L12 Pt3Sn (Pm-3m); DFT-LDA; average volume per atom: 15.7 A^3/atom [lab value: volume = 16.00 Å³/atom (diffraction)]
orthorhombic cadmium diphosphide; PBE+D3(BJ); harmonic mean of the directional hole effective masses: 0.549 m_e
Al₃Ga₂InN₆ (P3m1); MACE-MPA-0 (machine-learned potential); average volume per atom: 11.8 A^3/atom
Al₃LaC₃ (P6₃/mmc); r2SCAN+rVV10; density of states within about 0.4 eV of the Fermi energy: 0.118 states/eV per atom
yttrium niobate (P-4m2); DFT (PBEsol); average volume per atom: 11.3 A^3/atom [lab value: YNbO4 (C2/c): volume = 12.36 Å³/atom (diffraction)]
PtCo₂Fe₂ (I4mm); MACE-MPA-0 (machine-learned potential) (remark: doubtful: it relaxed to a cell whose proportions differ from the given one's by over 8%); C44: 127.5 GPa
AuAsSSe (R3m), at 3 GPa; revPBE; harmonic mean of the directional hole effective masses: 0.538 m_e
Al₂GaYO₆ (R3); SevenNet-0 (machine-learned potential); Hill-averaged shear modulus GH: 78.56 GPa; isotropic Young's modulus in the Voigt–Reuss–Hill (VRH) scheme: 205.2 GPa; C11: 319.9 GPa; C12: 153.4 GPa; C13: 99.97 GPa; C33: 258.9 GPa
elemental mercury (P6/mmm), +0.8% uniaxial strain along [0001]; PET-MAD-S 1.6 (machine-learned potential); average volume per atom: 27.3 A^3/atom [lab value: unstrained Hg (P21/c): volume = 45.13 Å³/atom (diffraction)]
strontium titanium oxide (I4/mcm), on the lattice of SrSnO3; DFT (PBEsol); avg. NN distance rNN: 2.176 Å; mean bond length between the Ti site and its 6 nearest neighbours: 2.023 Å
Ni₉PtFeMn (P3m1); MACE-MPA-0 (machine-learned potential); E_form: -0.09 eV/atom
Cr₂Ca₂O₅ (Pbam), -2% biaxial strain in the (001) plane; PET-OMat-S (machine-learned potential) (remark: not the ground state); average volume per atom: 12.0 A^3/atom
Pt₄GeSi₃ (Pmc2₁); PET-OMAD-S (machine-learned potential) (remark: without LO-TO splitting); maximum zone-center phonon frequency (no LO-TO splitting): 408 1/cm
zinc silicon nitride (P3m1), +2.4% biaxial strain in the (0001) plane; PBE+D3; E_strain: 13.96 meV atom⁻¹; direction-averaged in-plane stress σip (positive for tension): 8.548 GPa
Sn₂Cu₂CeLa (P-3m1), +3% biaxial strain in the (11-20) plane, other dimensions held; DFT (PBE); electron spin polarization in an energy window around EF: 82.66 %; maximum local spin moment: 0.729 μ_B; direction-averaged in-plane stress σip (positive for tension): 3.848 GPa
InB₂AlP₄ (Amm2), -1% uniaxial strain along [001]; DFT (PBEsol) (remark: without LO-TO splitting); maximum zone-center phonon frequency (no LO-TO splitting): 658 1/cm
AlZr₃Hf₂ (R32); DFT (PBEsol); theoretical band-gap energy: 0.00 eV
Au₃CsSe₂ (P-3m1), -2.25% biaxial strain in the (10-10) plane, other dimensions held; r2SCAN meta-GGA; E_strain: 3.110 meV atom⁻¹; direction-averaged in-plane stress σip (positive for tension): -0.765 GPa
cobalt diiodide, free-standing 2D crystal, on the lattice of FeI2; HSE06 hybrid DFT (remark: doubtful: this k-mesh is coarse for a metal); work function: 5.47 eV
TiSnPb₂O₆ (R3m); DFT (PBE); E_form: -1.84 eV/atom
Zr₃CN₂ (C2/m), C2/m order with 44% unlike pairs; SevenNet-l3i5 (machine-learned potential); average volume per atom: 12.6 A^3/atom
ZnCd₂MgS₄ (P3m1), +1.6% uniaxial strain along [11-20], other dimensions held; HSE06@PBE; theoretical band-gap energy: 2.36 eV
Na₃LaBa₂O₆ (P4/mmm); MACE-MPA-0 (machine-learned potential); average volume per atom: 18.1 A^3/atom
Sn₄S₃Se₄Te (P3m1); r2SCAN+D3(BJ); E_form: -0.42 eV/atom